Cd4HgTe5 (space group R3m) | HSE | volume 35 Å³ per atom
Sr-Os-Ga compound Sr<sub>2</sub>OsGa (space group R3m) | r²SCAN | phonon-limited resistivity at 300 K 24 μΩ cm
La-Cu-Ga compound LaCuGa<sub>2</sub> (space group R-3m) | HSE12s | computed band gap 0.0 eV
Nb-V-Fe compound Nb<sub>2</sub>V<sub>3</sub>Fe (space group R-3m), ε<sub>biax</sub> = +1.5% in the (0001) plane | HSE (remark: doubtful: the k-mesh, or the interpolation on it, may be too coarse) | density of states within about 0.2 eV of the Fermi level 0.445 states/eV per atom
CaGa2Se2Te2 (space group C2) | PET-OMAD-S (machine-learned potential) | formation energy -0.8 eV per atom
KGaGeSeS3 (space group P1) | GGA-PBEsol | formation energy -0.7 eV per atom
Li-Lu-Ni-Sn compound LiLuNiSn (space group F-43m) | DFT-LDA (remark: without LO-TO splitting) | highest zone-center phonon 392 cm⁻¹
ThCl4 (space group I41/amd) | r²SCAN | formation energy -2.5 eV per atom; vs experimental value: formation enthalpy -284.5 kcal/mol, or -2.467 eV/atom (298 K, solution calorimetry)
Li2RaGeSe4 (space group I-42m), -0.8% biaxial strain in the (001) plane | HSE | strain normal to the (001) plane 0.876 %
Li<sub>4</sub>BaSb<sub>2</sub> (lithium barium antimonide) (space group R-3m) | r²SCAN | density 3.904 g/cm³ | mean distance to the nearest neighbour 2.910 Å | lattice constant a 4.774 Å | lattice constant c 26.42 Å | mean distance from the Sb site to its 7 nearest neighbours 2.892 Å
Z-phase CrTaN | r2SCAN-L | volume 11 Å³ per atom
alpha-copper indium diselenide | DFT-LDA | volume 23 Å³ per atom; vs experimental value: volume 24.24 Å³/atom (diffraction)
BaSbO<sub>3</sub> (space group R-3) | HSE | volume 15 Å³ per atom
ZnVAlO<sub>4</sub> (zinc vanadium aluminum oxide) (space group Imma) | HISS (remark: doubtful) | computed band gap 3.4 eV
Mg3RhGa2 (space group Immm) | HSE (remark: doubtful: it relaxed to a cell whose proportions differ from the given one's by over 8%) | volume 18 Å³ per atom
PtSn<sub>2</sub>Se<sub>6</sub> (platinum tin selenide) (space group R-3) | HSE06+D3(BJ) | volume 23 Å³ per atom
Cu2CdSiS4 (space group Pc) | GGA-PBEsol (remark: without LO-TO splitting) | highest zone-center phonon 507 cm⁻¹
Ba2ZrTiO6 (space group Fm-3m) | GGA-PBEsol | elastic Debye temperature 568.1 K
zinc hexafluorostannate (space group Fm-3m) | LAK | computed smallest direct gap 4.397 eV
HfCl<sub>2</sub>Br<sub>2</sub> (space group P2/c) | r2SCAN+rVV10 | volume 30 Å³ per atom
Be2SSe (space group I-42d), at 4 GPa | GGA-PBEsol | computed band gap 2.5 eV
Pd-Ni-Al compound PdNi<sub>2</sub>Al<sub>3</sub> (space group P4/mmm) | r²SCAN | lattice constant a 2.905 Å | lattice constant c 8.942 Å | density 6.707 g/cm³ | mean distance to the nearest neighbour 2.514 Å
MgCsN<sub>3</sub>O<sub>6</sub> (space group R3) | r2SCAN+D4 | lowest optical phonon at the zone centre (negative if imaginary) 86.70 cm⁻¹ | mean electronic relative permittivity 2.745 | long-wavelength refractive index (mean over directions) 1.657 | birefringence (extraordinary less ordinary index) -0.040
NaInSe<sub>2</sub> (sodium indium selenide) (space group R-3m) | PET-OMat-S (machine-learned potential) | formation energy -0.8 eV per atom